First-principles data

1. Sc5InN6 (C2/m), (100) surface, 4.8 Å film: PET-MAD-S 1.6 (machine-learned potential) surface energy 3.29 J/m2
2. Rh3Ni2 (C2/m), (100) surface, 11.3 Å film: PBE work function 4.81 eV
3. delta′-NbN: PBEsol volume 10.4 Å³/atom; vs experiment: volume 10.55 Å³/atom (diffraction)
4. InSc2Y2N5 (R3m), Sn atom occupying an In lattice site (Sn_{In}), 1/4 substitution: SevenNet-l3i5 (machine-learned potential) substitution energy 0.11 eV
5. VTi2C3 (Immm), (001)-oriented surface, film thickness 4.5 Å: LDA (remark: doubtful: it includes the strain energy of another functional's geometry) surface energy 4.18 J/m2
6. ordered In0.5Al0.375Ga0.125Se0.5Te0.5, two-dimensional (2D) nanosheet: PET-OMAD-S (machine-learned potential) energy of formation -0.38 eV/atom
7. Pd4Pt2GeSi2 (Amm2): SevenNet-l3i5 (machine-learned potential) volume 15.0 Å³/atom
8. face-centered cubic Pd, (111)-oriented surface, film thickness 4.5 Å: WC (remark: doubtful: it includes the strain energy of another functional's geometry) surface energy 1.69 J/m2; vs experiment: Pd (fcc, Fm-3m): mean surface energy 2.1 J/m²
9. AlNi (R-3m), (11-20)-oriented surface, film thickness 9.5 Å: EAM (force field) surface energy 1.72 J/m2
10. AlCu, (10-10) film, about 7 Å thick ({211} on the underlying cubic axes), with Ag for the outermost Cu: r2SCAN work function 4.32 eV
11. TiO2 (P6222), (11-20)-oriented surface, film thickness 9.5 Å: r2SCAN+D3(BJ)-ATM ionization energy 7.56 eV; vs experiment: TiO2 (anatase, I41/amd): ionisation energy 7.3 eV (valence band maximum relative to vacuum)
12. CaTiO3 (R-3): r2SCAN computed band gap 4.12 eV; vs experiment: CaTiO3 (orthorhombic perovskite, Pnma): band gap 3.46 eV
13. Sc5AlN6 (C2/m), (100) surface, 9.4 Å film: PBE electron affinity 2.61 eV
14. Be2YTaSi2 (P-3m1): PBEsol computed band gap 0.00 eV
15. AlV2O4 (Imma): HSE06 largest spin moment on one atom 2.459 μB
16. Li4RhH4 (I4/m), (001) surface, 8.0 Å film: PBE work function 3.05 eV